Calculated properties

According to PBEsol, lonsdaleite (C) in P63/mmc has an electron effective mass m* of 0.37 mₑ. Measurements on C (diamond, Fd-3m) find an electron mass of 0.386 m_e (single crystal, conductivity, time-resolved cyclotron resonance).

At the HSEsol level, W substituting for Ta (site 2 of 4) in Ta7Mo in P2/m (1 in 28) shows a density of states within about 0.4 eV of the Fermi energy of 0.902 states/eV per atom.

At the r2SCAN level, Zn substituting for In (site 1 of 5) in In7GaAs7Sb in Cm (1 in 14) shows an energy of substitution of 0.6 eV.

At the LDA level, a (110) slab of Mg$_{2}$Rh (roughly 11 Å in thickness, outermost Mg sites occupied by In) shows a density of states within about 0.2 eV of the Fermi energy of 0.507 states/eV per atom.

At the HSE12 level, the (1 1 0) face of Al$_{3}$PAs$_{2}$ in Cmc2$_{1}$ (11.9 Å thick film) shows a conduction band minimum below the vacuum level of 3.5 eV.

According to r2SCAN+D3(BJ)-ATM, a Si$_\text{P}$ center in Ba$_{2}$AuP in R3m (1/7 substitution) has a total spin magnetic moment of the cell of 1 Bohr magnetons and a max. atomic spin moment m$_{s}$ of 0.145 Bohr magnetons.

According to WC, a (001) slab of GdP (gadolinium monophosphide) (roughly 8 Å in thickness, outermost Gd sites occupied by La) has a max. atomic spin moment m$_{s}$ of 6.952 Bohr magnetons.

At the LDA level, a Hg$_\text{Na}$ center in NaAgF$_{2}$ in R$\bar{3}$m (1/7 substitution) (remark: doubtful: it includes the strain energy of another functional's geometry) shows an energy of substitution of 4.6 eV.

According to vdW-DF-C09, CaYPt2 in P4/mmm has a density of states within about 0.2 eV of the Fermi energy of 0.419 states/eV per atom and an average band velocity magnitude at E$_{F}$ of 7.465 10⁵ m/s.

At the HISS level, the (10$\bar{1}$1) face of PtAg$_{2}$ in P$\bar{3}$m1 (9.2 Å thick film) (remark: doubtful: it includes the strain energy of another functional's geometry) shows a surface energy σ of 1.3 J/m^2.

According to HSE06, hexagonal WSi2 in P6222 has a calculated largest spacing between adjacent energy levels near the Fermi level of 0.470 eV and a calculated HOMO-LUMO gap of 0.470 eV. When WSi2 (hexagonal, P6222) is measured, the band gap is 0.4 eV (film, thermal gap from intrinsic region above 800 K, metastable phase, sheet resistivity vs temperature).

At the HSE06 level, a neutral Tl vacancy in AgTlI2 in I4/mcm (32-atom cell) shows a calculated largest spacing between adjacent energy levels near the Fermi level of 2.530 eV and a calculated HOMO-LUMO gap of 0.000 eV.

At the r2SCAN+rVV10 level, a neutral Cr$_\text{Ti}$ center in Cu$_{2}$Ti$_{3}$CrS$_{8}$ in R$\bar{3}$m (calculated in a cell of 28 atoms) (remark: not the ground state; doubtful) shows a spin polarization ratio near the Fermi energy of -12.44 % and a total spin magnetic moment of the cell of 8.421 Bohr magnetons.

At the PBEsol level, Ba$_{2}$CaF$_{6}$ in Immm (remark: without LO-TO splitting) shows an ω$_{max}$(Γ) of 331 cm-1.

According to PBEsol, a neutral B$_\text{i}$ center in Nb$_{2}$GaN in P6$_{3}$/mmc (32-atom supercell, referenced to the pure elements) has a formation energy E$_{f}$ of 0.9 eV.

At the PBEsol level, scheelite-type SrMoO4 in I41/a shows a lattice parameter a of 5.382 Å and a c of 11.90 Å. In the lab, SrMoO4 (I41/a) shows a = 5.391, c = 12.012 Å (tetragonal scheelite, 300 K, powder XRD).